[DFT-r2SCAN] trigonal AlAs2Ga2Sb (P3m1, no. 156) (remark: doubtful: it includes the strain energy of another functional's geometry): formation energy per atom = -0.4 eV/atom
[WC] (0 0 1) rock-salt tin arsenide surface (Fm-3m, no. 225), d_slab = 14.3 Å (remark: doubtful): surface formation energy = 0.5 J/m²
[PET-OMat-S (machine-learned potential)] FePtNi6 (P4/mmm), neutral Ni vacancy (next to 4 Fe and 8 Ni), 32-atom cell, from the pure elements: energy of formation = 1.7 eV
[HSEsol] (11-20) rhombohedral AlInO3 surface (R3m, no. 160), d_slab = 8.2 Å: ionisation energy = 7.5 eV
[PBE+D3(BJ)] monoclinic AlAs3Ga5P3 (Pm, no. 6), neutral phosphorus vacancy (site 1 of 3), calculated in a cell of 24 atoms (remark: doubtful: the moment doesn't fit the electron count, so bands are partly filled on this k-mesh): total spin magnetic moment of the cell = 0.760 μB, max. atomic spin moment ms = 0.219 μB
[PBE+D3(BJ)] tetragonal Ca2ClFeO3 (P4/nmm, no. 129): max. atomic spin moment ms = 3.439 μB; vs experiment: ordered moment 3.89 μB (for Fe, 4 K, neutron powder diffraction)
[DFT-r2SCAN] tetragonal Al7Ca2Cu (P4mm, no. 99), neutral calcium vacancy (next to 16 Al), vs. pure elements, 40 atoms/cell: energy of formation = 2.7 eV
[DFT-PBEsol] orthorhombic CaO4Zn3 (Amm2, no. 38), oxygen-site nitrogen (next to 2 Ca and 2 Zn), 12.5% N doping: total spin magnetic moment of the cell = 1 μB, max. atomic spin moment ms = 0.571 μB
[DFT-PBE] trigonal As2BGa (P3m1, no. 156), arsenic-site tellurium (next to 4 B), 6.25% Te doping: unit-cell edge length a = 3.759 angstrom, c-axis length = 12.50 angstrom, average of the 4 shortest interatomic distances from the doping site = 2.406 angstrom, ΔV_atom/V_atom = 2.063 %
[PET-OMat-S (machine-learned potential)] monoclinic Cd3HgTe5Zn (Cm, no. 8): formation energy per atom = -0.4 eV/atom
[DFT (LDA)] rhombohedral ordered Sn0.25Si0.25Ge0.5 (R3m, no. 160), neutral oxygen in an interstitial position, calculated in a cell of 32 atoms: near-Fermi-level density of states (DOS, window half-width ≈ 0.4 eV) = 0.073 states/eV per atom
[DFT-PBE] (0 1 0) monoclinic N3Sc2Y surface (C2/m, no. 12), d_slab = 14.8 Å: surface formation energy = 2.2 J/m²
[DFT (LDA)] (1 1 0) orthorhombic Ge2N2O surface (Cmc21, no. 36), d_slab = 4.9 Å (remark: doubtful: it includes the strain energy of another functional's geometry): surface formation energy = 1.5 J/m²
[SevenNet-l3i5+D3(BJ) (machine-learned potential)] rhombohedral BaIPSr (R3m, no. 160), neutral antisite strontium on the barium sublattice, vs. pure elements, 28 atoms/cell: energy of formation = 0.1 eV
[DFT-PBEsol] trigonal As3B5GaP3 (P3m1, no. 156): near-Fermi-level density of states (DOS, window half-width ≈ 0.4 eV) = 0.163 states/eV per atom
[PET-OMat-S (machine-learned potential)] L11 PtCu (R-3m), neutral Pt vacancy, 32-atom cell, Pt-rich: energy of formation = 2.0 eV